AlIn2GaO6 in R3 was studied in r2SCANh, where its calculated band gap equals 3.3 eV.
Within PBEsol, RhCo3Ni4Al8 in #123 is found to have a density of states within about 0.4 eV of the Fermi level of 0.504 states/eV per atom.
Ga2NP in P3m1 (P3m1 order with 25% unlike pairs) was studied in PBE, where its volume equals 16 Å³/atom.
Within PBE+D3(BJ), NaSn2 in #227 is found to have an energy relative to the I4/mmm structure of 158.2 meV/atom.
Within GLLB-SC, ordered Ge1.5Si1.5N4 in #174 (at 10 GPa) is found to have a calculated band gap of 5.4 eV.
matlockite-type BaFI in #129 (-2.25% uniaxial strain along [110], other dimensions held) was studied in HSEsol, where its calculated band gap equals 4.9 eV.
ordered TiSi0.75Ge0.25 in #69 was studied in r2SCAN, where its longest distance from Ge to its first shell of neighbours equals 2.865 Å.
Within LDA, CoPd in #187 (remark: doubtful: it includes the strain energy of another functional's geometry) is found to have a formation energy of 0.1 eV/atom.
Ag2CoSn in #225 was studied in r2SCAN, where its density of states within about 0.2 eV of the Fermi level equals 1.407 states/eV per atom, its mean Fermi velocity equals 2.055 10⁵ m/s, its spin polarisation near the Fermi level equals -82.44 % and its largest spin moment on one atom equals 1.842 μB.
When unstrained Sb2SeTe2 (R-3m) is measured, the volume is 30.32 Å³/atom (302 K, diffraction). tetradymite-type Sb2SeTe2 (+2% biaxial strain in the (0001) plane) was studied in MACE-MPA-0+D3(BJ) (machine-learned potential), where its volume equals 30 Å³/atom.
Within r2SCAN+D3(BJ), ZrSeTe in #186 (on the lattice of MoSeTe) is found to have a density of states within about 0.2 eV of the Fermi level of 0.863 states/eV per atom.
Cs3AuS in #194 was studied in PBEsol, where its formation energy equals -0.6 eV/atom.
Pb5SnS3Se3 in #8 was studied in PET-MAD-S 1.6 (machine-learned potential) (remark: without LO-TO splitting), where its highest zone-center phonon equals 210 cm-1.
ordered Mg0.5Zn0.5O in #166 (+1.2% uniaxial strain along [0001]) was studied in PBE, where its lattice constant a equals 3.034 Å, its lattice constant c equals 14.99 Å, its density equals 5.073 g/cm³, its mean distance to the nearest neighbour equals 2.139 Å, its shortest distance from Mg to its first shell of neighbours equals 2.126 Å and its longest distance from Mg to its first shell of neighbours equals 2.126 Å.
Li2ScInO4 in I-4m2 was studied in HSEsol, where its calculated smallest direct gap equals 4.954 eV.
Cs2N2O3S3 in Pm was studied in PBEsol, where its hole mass (harmonic mean over directions) equals 2.890 m_e.